When Nb5Mo in #123 is calculated with BLYP, the mean density of states in a window of roughly ±0.2 eV centred on EF is 1.277 states/eV per atom. When Ta3Ir2In3 in #189 is calculated with LDA, the mean density of states in a window of roughly ±0.2 eV centred on EF is 0.532 states/eV per atom. We ran HSEsol on InBi in #129 and found that its mean density of states in a window of roughly ±0.2 eV centred on EF is 0.203 states/eV per atom and its average Fermi velocity is 7.445 10⁵ m/s. We ran HSE06 on AgCoZnGa in #216 (constrained to the IrCoZnGa lattice) and found that its mean density of states in a window of roughly ±0.2 eV centred on EF is 0.176 states/eV per atom, its spin polarisation of the electronic states near the Fermi level is -4.29 % and its maximum local spin moment is 1.748 μ_B. We ran WC on Cu3AsTe2Se2 in #5 (uniaxial strain ε = +3% along [001]) and found that its mean density of states in a window of roughly ±0.2 eV centred on EF is 0.368 states/eV per atom. When KNi2Se2 in I4/mmm (at 4 GPa) is calculated with LDA, the mean density of states in a window of roughly ±0.2 eV centred on EF is 0.973 states/eV per atom. We ran r²SCAN on TaPt in P4/nmm (+3% biaxial strain in the (100) plane, other dimensions held) and found that its mean density of states in a window of roughly ±0.2 eV centred on EF is 0.441 states/eV per atom, its average Fermi velocity is 5.945 10⁵ m/s, its strain energy per atom is 45.60 meV/atom and its average in-plane stress (σxx + σyy)/2 (tensile > 0) is 13.48 GPa. When TiIrGe in P-6m2 (+1.5% uniaxial strain along [0001]) is calculated with HSE06, the mean density of states in a window of roughly ±0.2 eV centred on EF is 0.554 states/eV per atom, the average Fermi velocity is 5.065 10⁵ m/s, the strain energy per atom is 2.977 meV/atom and the uniaxial stress σ (positive in tension) is 4.571 GPa. When ScPdF6 in #2 is calculated with r2SCAN+SOC, the mean density of states in a window of roughly ±0.2 eV centred on EF is 0.564 states/eV per atom. We ran r²SCAN on CaMg2La in Fm-3m and found that its mean density of states in a window of roughly ±0.2 eV centred on EF is 0.858 states/eV per atom, its average Fermi velocity is 3.789 10⁵ m/s, its Voigt–Reuss–Hill shear modulus is 19.49 GPa, its aggregate Young's modulus Y (VRH) is 48.35 GPa, its C11 is 43.92 GPa and its C12 is 24.61 GPa. In the lab, MnCoGe (hexagonal Ni2In-type, P63/mmc) shows an ordered moment of 2.4 μB (for Mn, NMR). We ran PBEsol on hexagonal MnCoGe (uniaxial strain ε = +3% along [11-20]) and found that its mean density of states in a window of roughly ±0.2 eV centred on EF is 0.758 states/eV per atom, its spin polarisation of the electronic states near the Fermi level is -6.53 %, its maximum local spin moment is 2.484 μ_B, its strain energy per atom is 8.256 meV/atom and its uniaxial stress σ (positive in tension) is 7.369 GPa. We ran LDA on SrPt2ZnCd in #119 and found that its mean density of states in a window of roughly ±0.2 eV centred on EF is 0.377 states/eV per atom. When VWAl in #63 is calculated with vdW-DF2, the mean density of states in a window of roughly ±0.2 eV centred on EF is 0.511 states/eV per atom. When CuSnBiTe in #160 is calculated with r²SCAN, the mean density of states in a window of roughly ±0.2 eV centred on EF is 0.111 states/eV per atom. We ran r2SCAN+rVV10 on NiPt3 in #221 (constrained to the TaPt3 lattice) and found that its mean density of states in a window of roughly ±0.2 eV centred on EF is 1.384 states/eV per atom, its average Fermi velocity is 3.018 10⁵ m/s and its maximum local spin moment is 1.104 μ_B. We ran r²SCAN on orthorhombic NiGe (uniaxial strain ε = -2% along [001]) and found that its mean density of states in a window of roughly ±0.2 eV centred on EF is 0.279 states/eV per atom, its strain energy per atom is 2.068 meV/atom and its uniaxial stress σ (positive in tension) is -2.543 GPa.